First-principles data

Compound, Symmetry, Theory, Result, measured
Cs2PtBr2F4, I4/mmm, r²SCAN+rVV10, minimum platinum–fluorine bond distance d_min 1.96 Å; minimum platinum–bromine bond distance d_min 2.46 Å; minimum cesium–fluorine bond distance d_min 3.30 Å, -
SrAm2Ti2O7, I4/mmm, r²SCAN+U, "O 2p PDOS per atom integrated over occupied states 4.9; oxygen 2p band centre (filled states only, Fermi level at zero) -5.29 eV", -
SrCa2Ag2Al7, R-3m, r²SCAN, "plasma energy ħω_p 4.54 eV; v_F,rms 6.67 ×10⁵ m/s; ρλ 16.9 ×10⁻¹⁶ Ω m²; lowest free-carrier plasma energy 3.17 eV; maximum plasma frequency 5.09 eV; resistivity scaling figure of merit ρλ for the best axis 13.9 ×10⁻¹⁶ Ω m²", -
FeCoRuGe, F-43m, r²SCAN, μ_0M_s 1.16 T; P(E_F) 100 %, "saturation moment per atom = 1.25 μB (5 K, isothermal magnetisation)"
Zr3AuZn2, P4/mmm, r²SCAN, ε_2 at 3 eV excluding the intraband (Drude) term 12; ε_2 at 5 eV excluding the intraband (Drude) term 7.8, -
SrRhGe2Si, I4mm, r²SCAN, "Rh 4d PDOS per atom integrated over occupied states 8.5; rhodium 4d band centre (filled states only, Fermi level at zero) -2.86 eV; Ge 4s PDOS per atom integrated over occupied states 1.5; germanium 4s band centre (filled states only, Fermi level at zero) -8.33 eV; Ge 4p PDOS per atom integrated over occupied states 2.8; germanium 4p band centre (filled states only, Fermi level at zero) -3.25 eV", -
BaPdSb2, Cmcm, r²SCAN+rVV10, "Ba 5p PDOS per atom integrated over occupied states 6.0; barium 5p band centre (filled states only, Fermi level at zero) -13.77 eV; Pd 4d PDOS per atom integrated over occupied states 9.4; palladium 4d band centre (filled states only, Fermi level at zero) -3.42 eV; Sb 5s PDOS per atom integrated over occupied states 1.7; antimony 5s band centre (filled states only, Fermi level at zero) -9.42 eV", -
YPt4ZnAl2, R-3m, r²SCAN, average volume of yttrium atoms by Bader partitioning 15.0 Å³; average volume of platinum atoms by Bader partitioning 24.5 Å³; average volume of zinc atoms by Bader partitioning 9.4 Å³; average volume of aluminum atoms by Bader partitioning 5.9 Å³, -